Computed values

CaPbTl2Se2I2 (R3m) was studied in rev-vdW-DF2, where its cell volume per atom equals 34.5 A^3/atom. Within rVV10, C34H54Se2 (P-1) is found to have an orientationally averaged effective hole mass (harmonic average) of 2.782 m0. Within DFT (r2SCAN), Ga2AlAs3 (Cmc2_1) is found to have a computed direct gap Eg,dir of 1.358 eV. Within PET-OMAD-S (machine-learned potential), Cd3Zn2Te5 (I-4m2) is found to have a Voigt–Reuss–Hill shear modulus of 17.22 GPa, a VRH Young's modulus of 45.49 GPa, an elastic stiffness constant C11 of 68.42 GPa, an elastic stiffness constant C12 of 22.04 GPa, an elastic stiffness constant C13 of 35.83 GPa and an elastic stiffness constant C33 of 57.78 GPa. Hf3Ir (Pm-3n) was studied in DFT (r2SCAN), where its computed energy band gap equals 0.00 eV. Pb5SSe4 (I4/m) was studied in PET-OMat-S (machine-learned potential), where its B0 equals 45 GPa. Within MACE-MPA-0 (machine-learned potential), InPd2SnBi (C2/m) is found to have a Voigt–Reuss–Hill shear modulus of 19.94 GPa, a VRH Young's modulus of 54.15 GPa, a Poisson's ratio νH in the Hill approximation of 0.358, a polycrystalline longitudinal sound velocity of 3.099 km/s, a vt (polycrystal) of 1.458 km/s and an elastic Debye temperature θD of 171.3 K. Cs2Na3Br5 (C2/m) (on the lattice of Rb2Na3Br5) was studied in DFT (PBEsol) (remark: doubtful), where its orientationally averaged effective hole mass (harmonic average) equals 1.191 m0. ZnHgAs2P2 (C2) (C2 atomic arrangement with 50% mixed pairs) was studied in SCAN+rVV10 (remark: doubtful: it includes the strain energy of another functional's geometry), where its formation energy from the elements equals -0.02 eV per atom. Zn2SbTi3O8 (R-3m) was studied in hybrid DFT (HSE06), where its cell volume per atom equals 11.5 A^3/atom. In3GaSe4 (R3m) ((0001) plane strained biaxially by +2%) was studied in HSE06+D3, where its cell volume per atom equals 29.6 A^3/atom. CSe2 (P4_2/mnm) (P41212 before optimization) was studied in hybrid DFT (HSE06), where its computed energy band gap equals 2.60 eV. Within DFT (r2SCAN), Cd4S3Se (Pmc2_1) is found to have a cell volume per atom of 26.3 A^3/atom. chalcopyrite CuGaS2 (I-42d) was studied in DFT (PBEsol) (remark: doubtful), where its computed direct gap Eg,dir equals 0.841 eV. In the lab, CuGaS2 (I-42d) shows a band gap of 2.43 eV (chalcopyrite). Ru3PtGa4 (R-3m) was studied in SevenNet-l3i5 (machine-learned potential), where its Voigt–Reuss–Hill shear modulus equals 24.70 GPa, its VRH Young's modulus equals 71.09 GPa, its elastic stiffness constant C11 equals 227.1 GPa, its elastic stiffness constant C12 equals 184.8 GPa, its elastic stiffness constant C13 equals 175.1 GPa and its elastic stiffness constant C33 equals 227.0 GPa. BaNbF6 (Fm-3m) was studied in PET-MAD-S 1.6 (machine-learned potential), where its B0 equals 43 GPa.